Simulation summary

crystal	space group	system	measured	functional	calculated minimum direct band gap [eV]
monoclinic NbOI2	C2, no. 5	sheet, 3 ML	-	optB86b-vdW	0.854
monoclinic Ba2ZnO3	C2/c, no. 15	(001) surface plane, 18.7 Å thick	-	HSE06@PBE	4.002
Sc3Ga2N5	C2/m	-	-	DFT (LDA)	1.359
corundum-type In2O3	R-3c, no. 167	(0001) surface plane, 7.4 Å thick	bulk In2O3 (cubic bixbyite, Ia-3): band gap = 2.7 eV (single crystal, photoemission)	HSE06@PBE	2.960
monoclinic Sc4YN5	C2/m, no. 12	(100) surface plane, 18.8 Å thick	-	DFT-HSE06	1.194
wurtzite HgS	-	(10-10) surface plane, 14.7 Å thick	bulk HgS (P3121): band gap = 2.0 eV (red form)	DFT-PBE	0.287
rhombohedral GaInO3	R-3, no. 148	(0001) surface plane, 18.8 Å thick	bulk GaInO3 (β-Ga2O3 type, C2/m): band gap = 3.3 eV (approximate)	PBE+D4	1.754
trigonal Zn4S3Se	P3m1, no. 156	(11-20) surface plane, 7.6 Å thick	-	HSE06@PBE	3.740
orthorhombic PbHfS3	Pnma, no. 62	(010) surface plane, 3.8 Å thick	-	HSE06@PBE	3.454
tetragonal SnF4	I4/mmm, no. 139	sheet, 2 ML	-	r2SCAN+D3(BJ)	4.614
hexagonal InS	P63/mmc, no. 194	sheet, 3 ML	bulk InS (β, orthorhombic): smallest direct gap = 2.58 eV	PBE+D3(BJ)	1.215
rhombohedral Sb	R-3m	(11-20) surface, 6.6 Å film	-	DFT-PBEsol	0.486
orthorhombic Bi2Se3	Pnma	(001) surface, 5.7 Å film	bulk Bi2Se3 (quintuple-layer structure, R-3m): band gap = 0.3 eV (ARPES)	vdW-DF2	0.919
monoclinic SiGe	C2/c, no. 15	(001) surface plane, H-passivated thin film, t = 5.6 Å	-	HSE06@PBE	2.837
rock-salt PbSe	Fm-3m	(110) surface, 4.3 Å film	bulk PbSe (rocksalt, Fm-3m): smallest direct gap = 0.29 eV (300 K)	HSEsol	2.346
monoclinic Bi2InSbTe6	Cm, no. 8	sheet, layer count 1	-	r2SCAN+D4	1.026
rhombohedral Sb2SeTe2	R3m, no. 160	sheet, 3 ML	bulk Sb2SeTe2 (alloy, R-3m): band gap = 0.42 eV (98 K, FTIR)	DFT-HSE06	0.247
SnO	Pnma	sheet, 4 layers	bulk SnO (P4/nmm): smallest direct gap = 2.5 eV	DFT-HSE06	3.050
rhombohedral AgLiCl2	R-3m, no. 166	(10-10) surface plane, 4.3 Å thick	-	HSE06@PBE	2.966
tetragonal Al5As2Sb3	I-4m2, no. 119	(100) surface plane, 8.5 Å thick	-	DFT-PBEsol	0.963
tetragonal AgInSe2	-	(110) surface plane, 4.4 Å thick	bulk AgInSe2 (chalcopyrite, I-42d): band gap = 1.24 eV	PBEsol+D3(BJ)	1.876
monoclinic SnPtSSe3	Pm, no. 6	sheet, 2 ML	-	HSE06@PBE	1.713
rhombohedral Al5PAs4	R3m, no. 160	-	-	DFT-HSE06	2.717
rhombohedral Al2NP	R3m, no. 160	(11-20) surface plane, 6.9 Å thick	-	DFT-HSE06	2.205